Computed values

1. Sn3GeO8 (Immm, #71): HSE06 computed widest gap near the Fermi level 2.756 eV, computed gap between filled and empty levels 2.756 eV
2. chalcopyrite ZnGeP2 (I-42d), As substituting for P, 1 in 16: PBE computed widest gap near the Fermi level 1.213 eV, computed gap between filled and empty levels 1.213 eV; vs expt.: undoped ZnGeP2 (chalcopyrite, I-42d): band gap 2.2 eV (0 K, direct)
3. MgZnO2 (magnesium zinc oxide) (Amm2, #38), neutral H interstitial defect, biaxial ε_∥ = -0.5% on (10-10), 32 atoms/cell: PBE+D3(BJ) computed widest gap near the Fermi level 1.131 eV, computed gap between filled and empty levels 0.000 eV; vs expt.: Mg0.5Zn0.5O (alloy): band gap 4.5 eV (film)
4. WMoSe2Te2 (P3m1, #156), neutral W-on-Te antisite defect (next to 3 Mo), 24-atom supercell: r2SCAN computed widest gap near the Fermi level 0.441 eV, computed gap between filled and empty levels 0.000 eV
5. PbSb2O6-type SrSb2O6 (P-31m), neutral O vacancy, 27-atom cell: PBEsol computed widest gap near the Fermi level 1.651 eV, computed gap between filled and empty levels 1.651 eV; vs expt.: undoped SrSb2O6 (P-31m): band gap 5.0 eV (powder, optical)
6. beta-Si3N4, C dopant on a N site (site 2 of 2), dopant: C, 12.5%: rSCAN computed widest gap near the Fermi level 2.569 eV, computed gap between filled and empty levels 0.000 eV; vs expt.: undoped Si3N4 (amorphous): band gap 5.0 eV (approximate value)
7. In2GaAlAs4 (Pmm2): TPSS computed widest gap near the Fermi level 0.636 eV, computed gap between filled and empty levels 0.636 eV
8. MgGeO3 (C2/m, #12): PBE computed widest gap near the Fermi level 2.727 eV, computed gap between filled and empty levels 2.727 eV; vs expt.: MgGeO3 (Pbca): optical gap 5.68 eV (polycrystal, 295 K, diffuse reflectance)
9. MgZn3O4 (P3m1): r2SCAN computed widest gap near the Fermi level 1.599 eV, computed gap between filled and empty levels 1.599 eV; vs expt.: MgZn3O4 (alloy, P63mc): band gap 3.83 eV (film, optical absorption)
10. Ga2SeS (P-6m2, #187): PBE+rVV10L computed widest gap near the Fermi level 0.952 eV, computed gap between filled and empty levels 0.952 eV
11. W3MoSe8 (tungsten molybdenum selenide) (Pmm2, #25), Te dopant on a Se site (site 2 of 4), 1 in every 16 substituted: PBE+D3(BJ) computed widest gap near the Fermi level 0.766 eV, computed gap between filled and empty levels 0.766 eV
12. orthorhombic MgSiN2 (Pna21): LDA computed widest gap near the Fermi level 4.311 eV, computed gap between filled and empty levels 4.311 eV; vs expt.: band gap 5.6 eV (X-ray emission and absorption)
13. PtS (P42/mmc): PBE0 computed widest gap near the Fermi level 2.331 eV, computed gap between filled and empty levels 2.331 eV; vs expt.: optical gap 1.4 eV (at an unstated temperature, by diffuse reflectance)
14. Ga3Al2As5 (gallium aluminum arsenide) (Cm, #8), Zn dopant on a Ga site (site 1 of 3), 1 in every 9 substituted: WC computed widest gap near the Fermi level 0.533 eV, computed gap between filled and empty levels 0.000 eV; vs expt.: Al0.40Ga0.60As (alloy, F-43m): band gap 1.92 eV (film, 296 K, band-edge photoluminescence peak energy, composition by AES)
15. InGaAl4P4As2 (C2), neutral Al-on-Ga antisite, 48-atom cell: r2SCAN computed widest gap near the Fermi level 1.765 eV, computed gap between filled and empty levels 1.765 eV
16. Mo2S3Se (P3m1, #156): LDA computed widest gap near the Fermi level 0.652 eV, computed gap between filled and empty levels 0.652 eV; vs expt.: Mo2S3Se (alloy, P63/mmc): optical gap 1.79 eV (1 layer, photoluminescence)
17. HfZrO4 (hafnium zirconium oxide) (P-4m2, #115): HSE06@PBE computed widest gap near the Fermi level 6.304 eV, computed gap between filled and empty levels 6.304 eV
18. In2AlN3 (indium aluminum nitride) (Cmc21, #36): LDA computed widest gap near the Fermi level 0.498 eV, computed gap between filled and empty levels 0.498 eV
19. Sc2InAlO6 (scandium indium aluminum oxide) (R3, #146): PBE computed widest gap near the Fermi level 3.857 eV, computed gap between filled and empty levels 3.857 eV
20. SnBiSbTe4 (R3m, #160), neutral vacant Bi site, 28-atom supercell: r²SCAN+rVV10 computed widest gap near the Fermi level 0.605 eV, computed gap between filled and empty levels 0.000 eV
21. CaMg2As2 (calcium magnesium arsenide) (P-3m1, #164), Si dopant on an As site, 1 in every 12 substituted: PBEsol computed widest gap near the Fermi level 0.957 eV, computed gap between filled and empty levels 0.000 eV
22. Ga3AlN4 (gallium aluminum nitride) (P-43m, #215): HSE06@PBE computed widest gap near the Fermi level 3.388 eV, computed gap between filled and empty levels 3.388 eV; vs expt.: Al0.25Ga0.75N (alloy, amorphous): optical gap 4.1 eV (film, from transmission cutoff near 300 nm, UV-visible transmission)
23. Sc5InN6 (scandium indium nitride) (P2/m, #10), C dopant on a N site (site 3 of 4), 1 in every 12 substituted: HSE06 computed widest gap near the Fermi level 0.932 eV, computed gap between filled and empty levels 0.000 eV
24. SnGe2Si3N8 (Pm): HSEsol computed widest gap near the Fermi level 3.738 eV, computed gap between filled and empty levels 3.738 eV